DFT results

formula & space group & case & method & remark & result & lab value \\
\hline
monoclinic AlInB6P4Sb4 & Cm & - & PET-OMat-S (machine-learned potential) & - & bulk modulus 72 GPa & - \\
(100) tetragonal In2Ga3PAs4 surface & I-4m2 & 4.1 Å thick & TPSS & - & ionization energy 5.1 eV & - \\
rhombohedral CdZnSn2O6 & R3 & - & PBE+D3 & - & calculated widest gap near the Fermi level 1.034 eV; calculated gap between filled and empty levels 1.034 eV & - \\
delafossite PdCoO2 & R-3m & neutral Pd-on-Co antisite, 28-atom cell & PBE & - & mean outward shift of the defect site's first shell of neighbours 0.102 Å; largest shift of a host atom 0.103 Å & - \\
rhombohedral tin monocarbide (SnC) & R3m & neutral interstitial copper atom (Cu_i), 32-atom supercell, C-rich conditions & PBE+D3(BJ) & doubtful: it includes the strain energy of another functional's geometry & formation energy 2.9 eV & - \\
(0001) 4H-metallic silver surface & P6_3/mmc & 7.2 Å thick & RPBE & - & density of states within about 0.2 eV of the Fermi level 0.306 states/eV per atom & - \\
(11-20) wurtzite aluminium arsenide surface & - & 6.0 Å thick & PET-OMat-S (machine-learned potential) & - & surface energy 0.7 J/m2 & - \\
orthorhombic HfPtSi2 & Pmn2_1 & - & PBEsol & - & density of states within about 0.2 eV of the Fermi level 0.302 states/eV per atom & - \\
(100) orthorhombic PtNiSi2 surface & Pmn2_1 & 3.5 Å thick & r2SCAN & - & density of states within about 0.2 eV of the Fermi level 0.693 states/eV per atom & - \\
4H-gallium monoselenide & - & - & PBE+D3(BJ) & - & calculated smallest direct gap 0.817 eV & GaSe (P63mc): band gap = 3.0 eV (film, 2 layers, 77 K, scanning tunnelling spectroscopy) \\
(11-20) rhombohedral PbSnSeTe surface & R3m & 8.8 Å thick & r2SCAN & - & ionization energy 4.7 eV & - \\
GeSiSO3 & P1 & - & PBE & doubtful & hole mass (harmonic mean over directions) 3.628 m_e & - \\